First-principles data

We ran vdW-DF-cx on InTlF2 (Imma) and found that its formation energy is -1.76 eV per atom. We ran DFT-PBEsol on MgCN2 (R-3m) (remark: doubtful: two programs disagree under PBEsol) and found that its lattice thermal conductivity (κxx + κyy + κzz)/3 at 300 K is 22.66 W/m-K, its lattice thermal conductivity κ⊥ (normal to c) at 300 K is 21.50 W/m-K, its κL,c(300 K) is 24.99 W/m-K and its direction-averaged lattice contribution to the thermal conductivity at 300 K with every element isotopically pure is 23.34 W/m-K. When Nb4N5 (I4/m) (+1.6% (001) biaxial strain) is calculated with DFT-PBEsol, the V/N is 11.3 Å3/atom. Measurements on unstrained Nb4N5 (I4/m) find a volume of 11.28 Å³/atom (diffraction). We ran DFT-r2SCAN on Mo2IrRh (P4/mmm) (+2.4% biaxial strain in the (001) plane, other dimensions held) (remark: doubtful: differences from other cells or methods may come from unequal k-meshes, smearings or other settings) and found that its lowest optical phonon frequency at Γ (imaginary shown as negative) is 100.3 cm⁻¹. When In2Ag2SeS3 (C2) (+1% (001) biaxial strain) is calculated with HSE12, the calculated smallest valence-to-conduction band gap at the same k-point is 1.719 eV, the ΔE vs. the undeformed cell is 1.024 meV/atom and the mean in-plane stress (negative in compression) is 0.643 GPa. When CdAg2GeSeTe3 (Cm) is calculated with MACE-MPA-0 (machine-learned potential), the V/N is 31.9 Å3/atom. When 3R-NbS2 (+4.5% shear deformation between [11-20] and [0001]) is calculated with HSE12s, the calculated bandgap is 0.00 eV. Measurements on unstrained NbS2 (P63/mmc) find a band gap of 0 eV (a metal, no gap). When phase III KNO3 (+0.5% (10-10) biaxial strain) is calculated with DFT-r2SCAN, the orientationally averaged effective hole mass (harmonic average) is 3.499 m₀, the ΔE vs. the undeformed cell is -0.076 meV/atom and the mean in-plane stress (negative in compression) is 0.146 GPa. We ran r²SCAN+SOC on Cu2Pt3W (P4/mmm) and found that its V/N is 14.1 Å3/atom. When RuNi2Cu (P-6m2) is calculated with DFT (LDA) (remark: doubtful: it includes the strain energy of another functional's geometry), the formation energy is 0.11 eV per atom. We ran DFT-HSE06 on NiIrBa2O6 (Fm-3m) (+3% (001) biaxial strain) (remark: without LO-TO splitting) and found that its highest-frequency Γ mode without LO–TO splitting is 757 cm⁻¹. When InCuAu4 (P3m1) is calculated with HSEsol, the DOS near EF (about ±0.2 eV) is 0.225 states/eV per atom. We ran DFT-PBEsol on CdCsP (P-6m2) and found that its G_VRH is 19.08 GPa, its Hill-averaged Young's modulus is 47.68 GPa, its elastic stiffness coefficient c11 is 83.11 GPa, its elastic stiffness coefficient c12 is 32.60 GPa and its elastic stiffness coefficient c13 is 8.66 GPa. When GeF4 (I-43m) (pressurized to 3 GPa) is calculated with r²SCAN+D3(BJ), the lowest optical phonon frequency at Γ (imaginary shown as negative) is 167.0 cm⁻¹. When In3AlGe2S2 (C2) is calculated with evGW@r²SCAN, the calculated smallest valence-to-conduction band gap at the same k-point is 1.230 eV. We ran DFT-PBEsol on AlNaSbH (P6_3mc) and found that its electron effective mass is 0.27 m₀. When Ba2CuZn (R3m) is calculated with rVV10, the lowest optical phonon frequency at Γ (imaginary shown as negative) is 45.34 cm⁻¹. When AuHf4GeC2 (P-6m2) is calculated with v2-sregTM, the calculated bandgap is 0.00 eV. When MgS (R3m) is calculated with SG4, the low-frequency dielectric constant is 6.7. Experiment gives MgS (rock salt, Fm-3m) a static permittivity of 11. When TaCo2B2 (Fmmm) is calculated with DFT-r2SCAN, the DOS near EF (about ±0.4 eV) is 0.501 states/eV per atom and the highest Γ-point phonon frequency of the simulation cell is 667.9 cm⁻¹. We ran PET-MAD-S 1.6 (machine-learned potential) on Sn4HgSe5 (I4/m) and found that its G_VRH is 16.95 GPa, its Hill-averaged Young's modulus is 45.89 GPa, its elastic stiffness coefficient c11 is 73.42 GPa, its elastic stiffness coefficient c12 is 48.04 GPa, its elastic stiffness coefficient c13 is 32.57 GPa and its elastic stiffness coefficient c33 is 98.08 GPa. When MnTa4 (I4/m) is calculated with DFT-PBEsol, the V/N is 16.2 Å3/atom. When Sr2Au2Zn3Si3 (C2) is calculated with DFT (LDA), the V/N is 19.0 Å3/atom. We ran vdW-DF3-opt2 on GaHfCo2 (P4/mmm) and found that its DOS near EF (about ±0.4 eV) is 0.751 states/eV per atom.